| formula | space group | case | functional | remark | result | measured |
|---|---|---|---|---|---|---|
| Ti4CN | I-4m2 | (100) surface, 8.3 Å film | DFT (PBEsol) | - | work function 3.55 eV | - |
| In3PSb2 | P3m1 | (11-20) surface plane, d_slab = 9.1 Å | PET-MAD-S 1.6 (machine-learned potential) | - | surface energy 0.45 J/m² | - |
| indium(III) arsenide | - | film, in (110) orientation,, thickness of about 9 Å, with substitution of the outermost As by Sb | HSE03 | - | electron affinity 3.61 eV | - |
| ferroelectric LiTaO3 | R3c | (11-20) surface, 5.1 Å film | DFT (PBEsol) | - | electron affinity 2.37 eV | - |
| wurtzite gallium(III) antimonide | - | (11-20) surface plane, d_slab = 12.9 Å | DFT (PBEsol) | - | surface energy 0.49 J/m² | - |
| Al2InGaO6 | R3 | - | MS2 | doubtful: it includes the strain energy of another functional's geometry | formation energy -2.39 eV per atom | - |
| VSnS4 | C2/m | two-dimensional (2D) nanosheet, 1L nanosheet | PBE+D3(BJ) | - | net magnetic moment 0.13 μB per atom | - |
| SiGe | P1 | B atom occupying a Si lattice site (site 3 of 6), 1/12 substitution | DFT (PBE) | - | lattice constant a 3.908 Å; lattice constant b 6.782 Å; lattice constant c 10.40 Å; mean distance from the doped site to its 4 nearest neighbours 2.137 Å; change in volume per atom -3.696 % | - |
| MnSb2F12 | - | Sn atom occupying a Sb lattice site in a sheet, 16.7% Sn substitution | PBEsol+U | doubtful | electron affinity 9.14 eV | - |
| Al2NP | R3m | neutral antisite P on the Al sublattice (4-fold site), 28-atom supercell | DFT (PBEsol) | - | largest shift of a host atom 0.214 Å | - |
| zinc blende SnGe | - | (110) surface plane, H-terminated 6.5 Å slab | hybrid DFT (HSE06) | - | electron affinity 3.30 eV | - |
| In5P2AsSb2 | Cm | neutral Sb-site vacancy (site 1 of 2), 30-atom cell, μi = μi(pure element) | SevenNet-0 (machine-learned potential) | - | formation energy 1.10 eV | - |
| Mg4S3Te | Amm2 | - | PBE0@PBE | - | theoretical band gap 3.10 eV | - |
| AlCu | C2/m | (100) surface plane, d_slab = 12.9 Å | DFT (LDA) | doubtful: it includes the strain energy of another functional's geometry | surface energy 1.19 J/m² | - |
| defect chalcopyrite cadmium selenogallate | I-4 | - | DFT (LDA) | - | volume 24.4 Å³ per atom | volume = 25.28 Å³/atom (diffraction) |
| antimony tritelluride | R-3m | two-dimensional (2D) nanosheet, 3-layer | PBE+D3 | - | ionization potential 3.72 eV | - |
| WMoN | P2/m | (110) surface plane, d_slab = 7.4 Å | DFT (PBE) | - | density of states within about 0.2 eV of the Fermi level 0.653 states/eV per atom | - |
| zircon-type yttrium vanadate | - | - | DFT (LDA) | - | volume 12.7 Å³ per atom | volume = 13.28 Å³/atom (diffraction) |
| Hf2TiN3 | Immm | (001) surface, 9.4 Å film | rev-vdW-DF2 | - | density of states within about 0.2 eV of the Fermi level 0.500 states/eV per atom | - |
| Rb2PtCl3Br3 | R3m | - | DFT (PBE) | - | elastic constant C44 4.93 GPa | - |
| fluorite-type barium difluoride | - | (111) surface plane, d_slab = 10.8 Å | PET-MAD-S 1.6 (machine-learned potential) | - | surface energy 0.37 J/m² | surface energy = 0.28 J/m² (single crystal, (111) face, low temperature, cleavage) |
| In4GaAlN6 | Cm | (010) surface plane, d_slab = 10.2 Å | PBE0@PBE | - | theoretical smallest direct gap 2.342 eV | - |
| MgZn5O6 | P31m | (10-10) surface plane, d_slab = 4.9 Å | DFT (PBEsol) | - | ionization potential 6.21 eV | - |
| γ-tin(II) fluoride | P4_12_12 | - | DFT (PBEsol) | - | lattice constant a 5.050 Å; lattice constant c 8.245 Å; density 4.950 g/cm³; mean distance to the nearest neighbour 2.107 Å; shortest distance between two atoms 2.107 Å | SnF2 (monoclinic, C2/c): density = 4.875 g/cm³ (single crystal, 293 K, X-ray) |
| GeSi2 | Imm2 | (010) surface plane, H-terminated 11.8 Å slab | DFT (PBE) | - | ionization potential 4.59 eV | - |
| melilite-type La2Si3N4O3 | - | (100) surface plane, d_slab = 3.9 Å | DFT (PBEsol) | - | ionization potential 4.54 eV | - |
| Na2Li4CdCl8 | I4/mmm | - | HSE06@PBE | - | theoretical widest gap near the Fermi level 5.478 eV; theoretical gap between filled and empty levels 5.478 eV | - |
| Na4Ag3AuTe2Se2 | Fmm2 | - | DFT (PBEsol) | - | highest zone-centre vibration of the computed cell 171.4 cm⁻¹ | - |
| GST-124 | R3m | - | hybrid DFT (HSE06) | - | theoretical band gap 0.43 eV | - |
| PtPdGeSi | Pmn2_1 | (100) surface plane, d_slab = 5.4 Å | DFT (PBEsol) | - | work function 4.64 eV | - |
| Sc3In2Ga3 | P-6m2 | - | MS2 | - | density of states within about 0.4 eV of the Fermi level 0.722 states/eV per atom | - |
| LaSbTe | P4/nmm | - | DFT (PBE) | doubtful | density of states within about 0.2 eV of the Fermi level 0.166 states/eV per atom | - |